When CaFeF5 [P21/c] is calculated with r²SCAN, the volume is 14.2 Å³/atom. When CaFeF5 (P21/c) is measured, the volume is 14.11 Å³/atom (diffraction).

When Ti2ZrN4 [Pnma] is calculated with HSE, the volume is 10.7 Å³/atom.

We ran r2SCAN+rVV10 on inverse spinel magnesium gallate [Imma] and found that its volume is 10.0 Å³/atom.

When Ni6O7 [P-1] is calculated with r²SCAN, the volume is 9.4 Å³/atom.

We ran r²SCAN on SnCdCa [P-62m] and found that its volume is 26.4 Å³/atom.

When Cu3LiGe [P21/m] is calculated with r²SCAN, the volume is 12.2 Å³/atom.

When Pd2BaS4 [P21/m] is calculated with r2SCANh, the volume is 22.4 Å³/atom.

We ran r²SCAN on Cu2LaSb2 [P4/nmm] and found that its volume is 21.9 Å³/atom.

We ran r²SCAN on NdFe5Ga7 [Imm2] and found that its volume is 14.9 Å³/atom.

When Sn5Rh3Y2 [Cmc21] is calculated with r²SCAN, the volume is 21.0 Å³/atom. Measurements on it find a volume of 20.57 Å³/atom (diffraction).

We ran r²SCAN on CdBeSi2As4 [I-4] and found that its volume is 21.4 Å³/atom.

We ran r²SCAN on calcium tellurate [Pbcn] and found that its volume is 13.8 Å³/atom. As measured, CaTeO4 (Pna21) has a volume of 16.87 Å³/atom (293 K, diffraction).

We ran r²SCAN on ordered Ga0.25Al0.75As [P-43m] and found that its volume is 22.8 Å³/atom.

We ran GGA-PBEsol on Ti2ZrHfSb2 [I4mm] and found that its volume is 19.8 Å³/atom.

When strontium pyrotantalate [Cmcm] is calculated with HSE, the volume is 14.0 Å³/atom. Experimentally, Sr2Ta2O7 (Cmc21) has a volume of 13.84 Å³/atom (diffraction).

When Bi3Te4 [R-3m] is calculated with r2SCAN+rVV10, the volume is 34.7 Å³/atom.

We ran r²SCAN on SnNiCa [P21/c] and found that its volume is 22.4 Å³/atom.

We ran r2SCAN+U on Ni2BaF6 [Pnma] and found that its volume is 13.9 Å³/atom.

When B2 PdCu [Pm-3m] is calculated with r²SCAN, the volume is 13.2 Å³/atom. Measurements on it find a volume of 13.34 Å³/atom (diffraction).

We ran r2SCAN+rVV10 on Sn2Ba3 [P4/mbm] and found that its volume is 42.2 Å³/atom.

We ran r2SCAN+U on Sr2MnHfO6 [I4/m] and found that its volume is 12.3 Å³/atom.

We ran r2SCAN+U on CaCr3P4O14 [P21/c] and found that its volume is 11.8 Å³/atom.

We ran r2SCAN0 on Zn3La4O9 [Pnma] and found that its volume is 13.7 Å³/atom.

When Zn3PtSr2 [Cm] is calculated with r²SCAN, the volume is 23.6 Å³/atom.